Simulation summary

Ba$_{2}$Zn$_{4}$SnSi$_{3}$ (P4mm, #99) | r2SCAN | electronic DOS at the Fermi energy 0.16 per eV per atom
Na$_{2}$FeSnF$_{6}$ (P1, #1) | HSE06 | calculated VBM–CBM gap 3.42 eV
RhIr$_{4}$Al$_{5}$ (P4/mmm, #123) | r2SCAN | formation energy per atom -1.07 eV per atom
Ba2Zn3Ga (Cm) | r2SCAN | interband imaginary permittivity ε″ at 3 eV 11 | interband imaginary permittivity ε″ at 5 eV 4.3
Y$_{4}$CTeSe$_{2}$ (P2/m, #10) | r2SCAN | real part of the relative permittivity at 633 nm 5.9 | ε″(633 nm) 5.0
Sr$_{2}$YAsO$_{6}$ (Fm$\bar{3}$m, #225) | HSE06 | calculated minimum direct band gap 5.83 eV | calculated band gap including spin-orbit coupling 5.82 eV
Sc$_{4}$InSnN (Cmcm, #63) | r2SCAN | electronic DOS at the Fermi energy 0.10 per eV per atom
CaTa$_{2}$Ru$_{3}$ (P4/mmm, #123) | r2SCAN | unscreened Drude plasma frequency ħω_p 2.30 eV | lowest plasmon energy 13.20 eV | solar absorptance of an opaque sample 45 % | visible light transmittance of a 10 nm film 17 % | hyperbolic window width 0.00 eV | ⟨ε$_{2}$^inter⟩ (800–2500 nm) 36
PaPd6Cu (P4/mmm, tetragonal) | r2SCAN | plasma energy ħω_p 3.47 eV | √⟨v_F²⟩ 5.16 ×10⁵ m/s | interconnect figure of merit ρλ 23.2 ×10⁻¹⁶ Ω m² | smallest principal plasma frequency 3.27 eV | maximum Drude plasma frequency 3.57 eV | resistivity × MFP along the best axis 22.0 ×10⁻¹⁶ Ω m²
Ni$_{12}$AlSb$_{3}$ (P4/mmm, #123) | r2SCAN | plasma energy ħω_p 2.59 eV | √⟨v_F²⟩ 2.41 ×10⁵ m/s | interconnect figure of merit ρλ 18.8 ×10⁻¹⁶ Ω m² | smallest principal plasma frequency 1.78 eV | maximum Drude plasma frequency 2.92 eV | resistivity × MFP along the best axis 14.9 ×10⁻¹⁶ Ω m²
LaCeGe4 (I-4m2) | r2SCAN | number of 5d electrons per lanthanum atom in filled states 2.1 | occupied La 5d band center relative to the Fermi level -2.56 eV | number of 4f electrons per lanthanum atom in filled states 0.2 | occupied La 4f band center relative to the Fermi level -1.61 eV | number of 5d electrons per cerium atom in filled states 2.1 | occupied Ce 5d band center relative to the Fermi level -2.52 eV
Nb$_{7}$Mo$_{5}$ (Cmmm, #65) | r2SCAN | Nb 4d projected DOS at the Fermi level (states/eV per Nb atom) 0.64 | Mo 4d projected DOS at the Fermi level (states/eV per Mo atom) 0.49
FeGe$_{2}$ (I4/mcm, #140) | r2SCAN (remark: metallic, and in good metals electrons carry most of the heat) | carrier thermal conductivity LσT at 300 K calculated with PBEsol 16 W/mK | bulk-to-shear modulus ratio 1.33 | v$_{l}$ 5.50 km s⁻¹ | shear wave velocity 3.37 km s⁻¹ | mean sound velocity v$_{m}$ 3.72 km s⁻¹ | θ$_{Debye}$ 456 K | minimum phonon thermal conductivity 1.2 W/mK
Cr$_{5}$N$_{6}$ (P6$_{3}$/mcm, #193) | r2SCAN | interband imaginary permittivity ε″ at 3 eV 13 | interband imaginary permittivity ε″ at 5 eV 13
cubic perovskite RbZnF$_{3}$ | r2SCAN shifted to the HSE06 gap | refractive index in the long-wavelength limit 1.52 | high-frequency dielectric constant 2.31 | real refractive index (589 nm) 1.53 | Abbe number (ν$_{d}$) 91 | direct absorption onset at α = 1 μm⁻¹ 7.69 eV | calculated absorption onset relative to the band gap 1.33 eV; vs lab value: refractive index = 1.508 (powder, at 589 nm, grain immersion)
Sc$_{2}$CoP (P2$_{1}$/m, #11) | r2SCAN | closest Co–P contact distance 2.34 Å | closest Sc–Co contact distance 2.60 Å
Rh$_{2}$PdAl$_{3}$ (P4/mmm, #123) | r2SCAN | unscreened Drude plasma frequency ħω_p 5.35 eV | minimum principal-axis bare plasma energy ħω_p,min 4.52 eV | lowest plasmon energy 19.68 eV | −ε$_{1}$/ε$_{2}$ at 633 nm 0.37 | solar absorptance of an opaque sample 40 % | visible light transmittance of a 10 nm film 42 %
Sr$_{2}$Pd$_{6}$Sb (C2/m, #12) | r2SCAN | interband imaginary permittivity ε″ at 0.5 eV 59 | interband imaginary permittivity ε″ at 0.75 eV 35 | interband imaginary permittivity ε″ at 1 eV 29 | interband imaginary permittivity ε″ at 1.25 eV 24 | interband imaginary permittivity ε″ at 1.5 eV 19 | interband imaginary permittivity ε″ at 2 eV 14
YAl$_{2}$ (Fd$\bar{3}$m, #227) | r2SCAN | Bader partial charge averaged over Y sites 1.39 e | Bader partial charge averaged over Al sites -0.69 e
Na3PaCl7 (Cm) | r2SCAN+rVV10 | fully spin-polarised energy range at the top of the valence band 2.22 eV | conduction band edge splitting ΔE$_{c}$ between spin channels 0.45 eV
Pt2CuAu (C2/m) | r2SCAN | stiffness coefficient c$_{44}$ 93.2 GPa | stiffness coefficient c$_{55}$ 46.1 GPa | stiffness coefficient c$_{66}$ 43.2 GPa | stiffness coefficient c$_{15}$ 21.2 GPa | stiffness coefficient c$_{25}$ 6.6 GPa | stiffness coefficient c$_{35}$ -39.6 GPa
NiFe$_{3}$Sn$_{2}$(PO$_{4}$)$_{6}$ (R3, #146) | r2SCAN+U | m*$_{DOS}$ (electrons) 13 m_e | conduction band effective density of states N$_{c}$ at 300 K 1.2e+21 cm^-3 | energy distance to the next-lowest conduction band with the same spin orientation 0.27 eV | energy offset to the CBM of the other spin channel 0.18 eV | density-of-states mass m$_{d}$* for holes 17 m_e | effective density of states for holes at T = 300 K 1.8e+21 cm^-3
Gd$_{2}$S$_{3}$ (Pnma, #62) | HSE06 | calculated VBM–CBM gap 1.53 eV; vs lab value: Gd2S3 (phase not stated): band gap = 2.55 eV
Sr2MnAsO6 (I4/m) | r2SCAN+U shifted to the HSE06 gap | refractive index in the long-wavelength limit 2.16 | high-frequency dielectric constant 4.67 | real refractive index (589 nm) 2.33 | optical birefringence (λ → ∞) 0.056 | birefringence value (Δn) at λ = 589 nm 0.043 | direct absorption onset at α = 1 μm⁻¹ 2.57 eV
K$_{3}$TlAc$_{2}$O$_{6}$ (C2/m, #12) | r2SCAN | number of 3p electrons per potassium atom in filled states 5.9 | occupied K 3p band centre relative to the VBM -12.46 eV | number of 6s electrons per thallium atom in filled states 0.8 | occupied Tl 6s band centre relative to the VBM -4.83 eV | number of 6p electrons per thallium atom in filled states 0.7 | occupied Tl 6p band centre relative to the VBM -2.04 eV
W$_{3}$MoTe$_{2}$Se$_{4}$S$_{2}$ (P3m1, #156) | r2SCAN+rVV10 | plasma energy ħω_p 0.52 eV | √⟨v_F²⟩ 1.84 ×10⁵ m/s | interconnect figure of merit ρλ 364 ×10⁻¹⁶ Ω m² | smallest principal plasma frequency 0.00 eV | maximum Drude plasma frequency 0.64 eV | resistivity × MFP along the best axis 243 ×10⁻¹⁶ Ω m²
Ca$_{3}$S$_{2}$Cl$_{2}$ (C2/m, #12) | r2SCAN+rVV10 | conduction-band effective mass along b 0.37 m_e | m$_{e}$* (11° from [100]) 0.60 m_e | electron effective mass in a direction tilted 11 degrees from the perpendicular to the ab plane 3.5 m_e
Cs$_{2}$AtBr$_{7}$ (I4/mmm, #139) | r2SCAN+rVV10 | CBM effective mass 0.37 m_e
Ag$_{2}$CuIBr$_{2}$ (Cmc2$_{1}$, #36) | r2SCAN+rVV10 | energy separation between the two highest valence bands 0.00 eV
Cs7Co4Se8 (C2/c) | r2SCAN+rVV10 | b-axis hole effective mass 22 m_e
YZn$_{6}$Ga$_{2}$ (P4/mmm, #123) | r2SCAN | electronic DOS at the Fermi energy 0.21 per eV per atom
ordered Pd$_{8}$Sb$_{0.5}$P$_{2.5}$ (P$\bar{1}$, #2) | r2SCAN | total DOS at the Fermi energy calculated with SOC 0.39 per eV per atom